DFT results

O6 Sn1 Ti2 in C2 (-1% biaxial strain in the (001) plane) was studied in PBEsol (remark: doubtful), where its conduction-band effective mass equals 2.05 m_0.

Within SCAN, Cs1 Lu1 Mn2 O6 in P-6m2 is found to have a maximum local spin moment of 2.704 μ_B.

Al1 In2 Sb3 in Imm2 was studied in PBE0@PBE, where its calculated lowest direct bandgap equals 1.323 eV.

Within SCAN, O6 Pb1 Sr1 Ti2 in P4/mmm (remark: doubtful) is found to have a conduction-band effective mass of 0.66 m_0.

Experimentally, CrBr3 (R-3) has a saturation moment per atom of 0.7725 μB (SQUID magnetometry). rhombohedral CrBr₃ was studied in rVV10, where its magnetization M equals 0.75 μ_B/atom.

Measurements on TiS2 (P-3m1) find a volume of 19.14 Å³/atom (diffraction). Within GFN1-xTB (tight binding), TiS2 in P-3m1 (remark: doubtful: it relaxed to a cell whose proportions differ from the given one's by over 8%) is found to have a V/N of 17.3 Å^3/atom.

Within r2SCAN, gray tin (Sn) (+1.5% biaxial strain in the (001) plane, other dimensions held) is found to have a density of electronic states g(E) within roughly 0.2 eV on either side of the Fermi level of 0.042 states/eV per atom, an energy difference ΔE with respect to the unstrained lattice of 4.649 meV/atom and an average in-plane stress (tensile positive) of 1.345 GPa.

In1 La1 N6 Sc4 in C2/m was studied in PET-OMAD-S (machine-learned potential), where its Voigt–Reuss–Hill shear modulus equals 86.58 GPa, its aggregate Young's modulus Y (VRH) equals 220.1 GPa, its Poisson's ratio (Hill) equals 0.271, its aggregate compressional wave velocity V_P equals 6.948 km/s, its S-wave velocity of the polycrystalline material equals 3.895 km/s and its Debye temperature from elastic constants equals 555.4 K.

Al1 B2 Ga1 N6 Sc2 in Cm was studied in PBE, where its calculated lowest direct bandgap equals 2.275 eV.

Within r2SCAN+rVV10, I6 Pb2 Sn1 in P-3m1 is found to have a lowest optical phonon frequency at Γ (imaginary shown as negative) of 13.22 cm-1.

Zn5S3Se2 in R3m (+4.5% shear strain between [0001] and [1-100]) was studied in optB88-vdW, where its calculated lowest direct bandgap equals 1.500 eV.

Within SevenNet-l3i5 (machine-learned potential), LiBiSe3 in R-3c (remark: doubtful: it relaxed to a cell whose proportions differ from the given one's by over 8%) is found to have an E_f of -0.25 eV atom⁻¹.

In experiments on Al2 Ba1 Te4 (P4/nbm), the volume is 34.77 Å³/atom (diffraction). Within PBEsol, Al2 Ba1 Te4 in I422 is found to have a V/N of 34.0 Å^3/atom.

Within r2SCAN, Au4 Cu1 In2 Sn1 in Pmm2 (at 16 GPa) is found to have a V/N of 17.4 Å^3/atom.

Experiment gives GaAlO3 (alloy, R-3c) a band gap of 6.45 eV (film, XPS energy-loss onset). Within PBE0@PBE, GaAlO3 in R3c (+1.5% biaxial strain in the (10-10) plane, other dimensions held) is found to have a calculated band gap of 6.09 eV.

Experiment gives unstrained In2O3 (Ia-3) an optical gap of 3.7 eV (roughly, the onset of strong absorption, above a weak onset, at an unstated temperature). Within SCAN, Rh2O3(II)-type In₂O₃ (+1.5% biaxial strain in the (001) plane, other dimensions held) is found to have a calculated lowest direct bandgap of 1.272 eV.

Measurements on ZrGeO4 (I41/a) find a bulk modulus of 238 GPa. Within PET-OMAD-S (machine-learned potential), ZrGeO4 in I-4m2 is found to have a K_0 of 178 GPa.

Experiment gives CdS (F-43m) a highest zone-centre phonon of 246 cm⁻¹ (film, 4.1 nm, 100 K, in situ resonant Raman). wurtzite CdS in P63mc was studied in PBE (remark: without LO-TO splitting), where its highest phonon wavenumber at q = 0 (without LO–TO splitting) equals 280 cm-1.

Within PBEsol, Ga1 Nb3 in Pm-3m (on the lattice of Nb3Si) is found to have a C11 of 142.5 GPa, a C12 of 218.1 GPa and a C44 of 84.17 GPa.

Within LDA, HFeO2 in P-1 is found to have a magnetization M of 0.00 μ_B/atom.

C4 Lu4 Ni13 in Cmmm was studied in PBE, where its unit cell dimension a equals 11.63 Å, its lattice parameter b equals 11.90 Å and its c-axis lattice parameter equals 3.807 Å.

Within LDA, In1 O3 Sc1 in R3c (-4.5% biaxial strain in the (0001) plane) is found to have an energy difference ΔE with respect to the unstrained lattice of 53.79 meV/atom and an average in-plane stress (tensile positive) of -16.40 GPa.

Experiment gives unstrained MnS (α, Fm-3m) an ordered moment of 5 μB (for Mn, 4.2 K). Within HSEsol, MnS in P63/mmc (on the lattice of MnSe) is found to have a calculated lowest direct bandgap of 3.035 eV and a maximum local spin moment of 4.422 μ_B.

Fe1 Ni2 Pt1 in R-3m was studied in EAM (force field), where its V/N equals 11.9 Å^3/atom.